First-principles data

cubic InAuHf (F-43m, #216)
functional: HSE12
computed band gap: 0.73 eV

monoclinic Mg4Ca2Se3S3 (P2/m, #10), 1 + 1 superlattice
functional: DFT (r2SCAN)
remark: doubtful
electron effective mass: 0.47 m_e

monoclinic Pt2Ni2Ti (P2/c, #13), 2 + 2 superlattice
functional: r2SCAN+rVV10
density of states within about 0.4 eV of the Fermi level: 0.984 states/eV per atom
spin polarisation near the Fermi level: -32.95 %
largest spin moment on one atom: 0.952 μB

monoclinic Cd4Mg2S4TeSe (Cm, #8)
functional: hybrid DFT (HSE06)
lattice constant a: 7.324 Å
lattice constant b: 12.64 Å
lattice constant c: 7.322 Å
density: 4.326 g/cm³
mean distance to the nearest neighbour: 2.519 Å
β of the conventional cell: 109.3 °

hexagonal ZnRbAs (P6_3/mmc, #194)
functional: rMS-RPBEl
volume: 29.8 Å³/atom

Pt2Ag (P-3m1)
functional: hybrid DFT (HSE06)
computed band gap: 0.00 eV

tetragonal ZnAs2 (I4_122, #98)
functional: PET-MAD-S 1.6+D3(BJ) (machine-learned potential)
formation energy: -0.12 eV/atom
measured: ZnAs2 (P21/c): formation enthalpy = -0.144 eV/atom (single crystal, 298.15 K)

CoRuCuAl2 (P4mm), 1 + 1 superlattice
functional: DFT (PBEsol)
volume: 12.2 Å³/atom

tetragonal FeMnB (P4/nbm, #125), 2 + 2 superlattice
functional: PBEsol+DMFT
computed band gap: 0.00 eV

monoclinic V2BiInO8 (P2/c, #13), 2 + 2 superlattice
functional: DFT (PBEsol)
computed band gap: 1.32 eV

trigonal BiZn2CdSb (P-3m1, #164), 2 + 2 superlattice
functional: SevenNet-0 (machine-learned potential)
elastic constant C11: 48.16 GPa
elastic constant C12: 31.23 GPa
elastic constant C13: 35.49 GPa
elastic constant C33: 54.20 GPa
elastic constant C44: -9.55 GPa

inverse perovskite SnSr3O
functional: hybrid DFT (HSE06)
volume: 27.3 Å³/atom

trigonal Sc2LiNaS4 (P3m1, #156), 2 + 2 superlattice
functional: DFT (r2SCAN)
hole mass (harmonic mean over directions): 0.544 m_e
median energy of the optical transitions: 5.511 eV

orthorhombic VTiB2 (Pmc2_1, #26), 2 + 2 superlattice
functional: PET-MAD-S 1.6 (machine-learned potential)
formation energy: -0.91 eV/atom

monoclinic In2NaKAs2 (P2_1/m, #11), 2 + 2 superlattice
functional: MS0
remark: doubtful
hole mass (harmonic mean over directions): 0.918 m_e

body-centered cubic Ti
functional: MS-B86bl
volume: 17.3 Å³/atom
measured: volume = 17.68 Å³/atom (298 K, diffraction)